We ran r2SCAN on orthorhombic Ge₂LiN₃ (space group Cmc2₁) and found that its highest hole effective mass in any crystal direction is 6.05 m0, its energy separation to the next band at the valence band maximum is 0.06 eV, its smallest splitting between the lowest and next conduction bands near the conduction band minimum is 1.86 eV and its minimum splitting between the top two valence bands near the VBM is 0.00 eV. When tetragonal CuInO₄Si (space group I4̄) is calculated with r2SCAN, the average volume per atom is 14 Å³ per atom. We ran HSE06 on monoclinic Ti₂O₃(OH)₂·2H₂O (space group C2/m) and found that its theoretical smallest direct gap is 4.65 eV. When Zr3Ta2Ir3N (space group P63/mcm) is calculated with PBEsol, quasi-harmonic to first order, the PBEsol coefficient of linear thermal expansion (CLTE) at 300 K, averaged over the three axes is 6.9 ppm/K, the linear thermal expansivity α averaged from 300 K to 1000 K using the PBEsol functional is 7.3 ppm/K, the PBEsol Grüneisen parameter γ at 300 K is 1.99 and the thermal pressure coefficient αK_T at 300 K (PBEsol) is 4.83 MPa/K. We ran r²SCAN+rVV10 on Zr2N2ICl (space group R-3m) and found that its average volume per atom is 19 Å³ per atom. We ran HSE06 on orthorhombic F₆Li₂Si (space group Immm) and found that its theoretical band-gap energy is 9.8 eV. When tetragonal Al₃CaZn (space group I4mm) is calculated with PBEsol, the electron-phonon-coupling-weighted log-average phonon energy is 20.9 meV and the λ × mean-squared phonon energy is 142 meV². When monoclinic Hg₂O₇S₂ (space group C2/c) is calculated with HSE06, the theoretical smallest direct gap is 4.27 eV. We ran HSE06 on rhombohedral CaN₂Th (space group R3̄m) and found that its theoretical smallest direct gap is 2.23 eV, its crystallographic density Dx is 7.46 g/cm3 and its ΔE vs. competing phases is 10 meV/atom. We ran r2SCAN on CuBe2BS4 (space group Pmc21) and found that its average volume per atom is 14 Å³ per atom. When Mg2Hg (space group Pnma) is calculated with r2SCAN, the average volume per atom is 21 Å³ per atom. Measurements on it find a volume of 21.05 Å³/atom (diffraction). We ran PBEsol with the coupling to phonons on cubic AgNa₂Pb (space group F4̄3m) and found that its Sommerfeld coefficient is 4.88 mJ/(mol K²). When K2PbSnSb2 (space group P3m1) is calculated with r²SCAN+rVV10, the crystallographic density Dx is 4.90 g/cm3, the ΔE vs. competing phases is 4 meV/atom and the cohesive energy (E_coh) is 2.75 eV atom⁻¹. We ran r2SCAN on trigonal Ag₂O₄W (space group P31m) and found that its average volume per atom is 13 Å³ per atom. We ran LDA on Y6B7F6 (space group Amm2) (compare: mixture) and found that its volume in the local-density approximation is 12.73 Å³ per atom and its LDA formation energy is -2.148 eV atom⁻¹. We ran HSE06 on monoclinic K₃Mo₂NaO₈ (space group C2/c) and found that its theoretical band-gap energy is 6.0 eV.